DFT results

Q: What does PBEsol+DMFT give for MnZn3Te4 in P-42m (+1.6% biaxial strain in the (110) plane)?
A: The largest lasting magnetic moment of any d shell in the paramagnetic regime is 4.824 μB and the maximum instantaneous local moment of a d shell is 4.843 μB.

Q: What does GGA-PBEsol give for PtAlSi in F-43m?
A: The θD from elastic constants is 286.9 K.

Q: What does r2SCAN+SOC give for SnTl₂ZnAs₄ in I4̄2m?
A: The enthalpy of formation is -0.10 eV atom⁻¹.

Q: What does PET-OMAD-S (machine-learned potential) give for ZnHgBeSe₃ in Imm2 (remark: without LO-TO splitting)?
A: The ω_max(Γ) is 484 1/cm.

Task: estimate the r2SCAN meta-GGA result for SiC2As4 in Pn-3m.
Answer: D(E) averaged from about 0.4 eV below to about 0.4 eV above EF 0.767 states/eV per atom

Q: What does AM05 give for Pt₂NbMg in P4/mmm (remark: without LO-TO splitting)?
A: The ω_max(Γ) is 302 1/cm.

Task: estimate the GGA-PBEsol result for Pb3SnTe4 in R-3m (remark: without LO-TO splitting).
Answer: ω_max(Γ) 127 1/cm
When Sn0.25Pb0.75Te (alloy, Fm-3m) is measured, the highest zone-centre phonon is 35.7 cm⁻¹ (film, 300 K, infrared reflectivity).

Task: estimate the TM result for NiPd₇ in Fm3̄m (remark: doubtful: the run may have ended in a false, metastable or unconverged electronic or spin state).
Answer: D(E) averaged from about 0.2 eV below to about 0.2 eV above EF 2.295 states/eV per atom and highest spin moment of any atom 0.002 μB

Task: estimate the r2SCAN meta-GGA result for CuZn₃ in I4/mmm (on the lattice of Au3Cu).
Answer: D(E) averaged from about 0.2 eV below to about 0.2 eV above EF 0.330 states/eV per atom and average vF 10.85 10⁵ m/s

Task: estimate the MACE-MPA-0 (machine-learned potential) result for Nb₃Li₂NaO₆ in Cm.
Answer: mean atomic volume 10.6 Å^3/atom

Task: estimate the SOGGA result for Na2Ni3 in C2/m.
Answer: D(E) averaged from about 0.4 eV below to about 0.4 eV above EF 1.120 states/eV per atom, spin polarization near the Fermi level -43.20 % and highest spin moment of any atom 0.410 μB

Task: estimate the r2SCAN meta-GGA result for CoCuEuP₂ in I4̄m2.
Answer: second-order elastic constant C13 56.94 GPa, second-order elastic constant C33 63.13 GPa, second-order elastic constant C44 84.95 GPa, highest spin moment of any atom 6.726 μB, Poisson's ratio (Voigt–Reuss–Hill average) 0.223 and polycrystalline longitudinal sound velocity 4.439 km/s

Task: estimate the r2SCAN meta-GGA result for Zn₃Cd₂S₃Se₂ in Imm2 (+3% biaxial strain in the (010) plane, other dimensions held) (remark: doubtful: two programs disagree under PBEsol).
Answer: elastic strain energy 18.53 meV per atom

Task: estimate the OFR2 result for Pd₆GeSi₂ in P6̄2m.
Answer: mean atomic volume 14.3 Å^3/atom

Q: What does r2SCAN meta-GGA give for Cs₃At₂IBr₃Cl₃ in Cm?
A: The calculated minimum direct band gap is 2.221 eV.

Q: What does GGA-PBEsol give for MoCa₂SeO₈ in I4̄ (remark: doubtful)?
A: The electron effective mass m* is 5.54 m_0.

Q: What does revTPSS give for B₂Al₄N₅P in P3m1?
A: The enthalpy of formation is -0.73 eV atom⁻¹.

Task: estimate the r2SCAN meta-GGA result for CsRb2MgBr5 in Immm (-0.75% biaxial strain in the (100) plane) (remark: without LO-TO splitting).
Answer: ω_max(Γ) 219 1/cm

Q: What does HSE06 hybrid DFT give for Ti6InSn2 in P-62m?
A: The mean atomic volume is 18.7 Å^3/atom.

Task: estimate the r2SCAN+D4 result for CuCl₃ in C2/m (-3.6% uniaxial strain along [001], other dimensions held).
Answer: net magnetization 0.00 μB per atom

Task: estimate the HSE06+D3(BJ) result for Hg2AsI2 in P-1 (on the lattice of Hg2SbI2) (remark: without LO-TO splitting).
Answer: ω_max(Γ) 252 1/cm

Q: What does r2SCAN+D3(BJ) give for HfSnPtSe6 in R3 (at 1.5 GPa)?
A: The frequency of the lowest Γ-point optical mode (negative values denote imaginary frequencies) is 22.78 1/cm.

Q: What does AM05 give for SnAu₅ in C2?
A: The D(E) averaged from about 0.2 eV below to about 0.2 eV above EF is 0.272 states/eV per atom.

Task: estimate the GGA-PBEsol result for Ir2B in Pnnm (remark: without LO-TO splitting).
Answer: ω_max(Γ) 629 1/cm

Task: estimate the Stillinger-Weber (force field) result for zinc-blende ZnSe in F-43m (+3% uniaxial strain along [001]).
Answer: mean atomic volume 23.0 Å^3/atom
As measured, unstrained ZnSe (F-43m) has a volume of 22.55 Å³/atom (diffraction).

Q: What does r2SCAN meta-GGA give for Mo₄W₃Ta₂ in P3̄m1?
A: The phonon resistivity ρph perpendicular to c at T = 300 K is 6.272 μΩ-cm, the e-ph resistivity at 300 K (I ∥ c) is 7.705 μΩ-cm, the electron-phonon coupling parameter is 0.225 and the electronic mean free path ℓ at 300 K is 18.43 nm.

Task: estimate the r2SCAN meta-GGA result for TiLuGe₄ in Amm2.
Answer: enthalpy of formation -0.49 eV atom⁻¹

Q: What does vdW-DF3-opt2 give for ordered InAs₀.₈Sb₀.₂ in R3m (remark: doubtful: it includes the strain energy of another functional's geometry)?
A: The enthalpy of formation is -0.16 eV atom⁻¹.

Q: What does WC give for ZnBe₃Se₄ in P4̄3m?
A: The calculated Eg is 2.55 eV.

Task: estimate the SevenNet-0 (machine-learned potential) result for EuGe2-type barium disilicide (+1.5% biaxial strain in the (10-10) plane, other dimensions held).
Answer: elastic strain energy 3.168 meV per atom and average in-plane stress (tensile positive) 1.282 GPa

Q: What does MACE-MPA-0 (machine-learned potential) give for ordered Mg₀.₅Hg₀.₅S in I4̄2d (remark: without LO-TO splitting)?
A: The ω_max(Γ) is 318 1/cm.

Task: estimate the GW (G0W0 from r2SCAN) result for AlZnAsSe in R3m.
Answer: calculated Eg 2.69 eV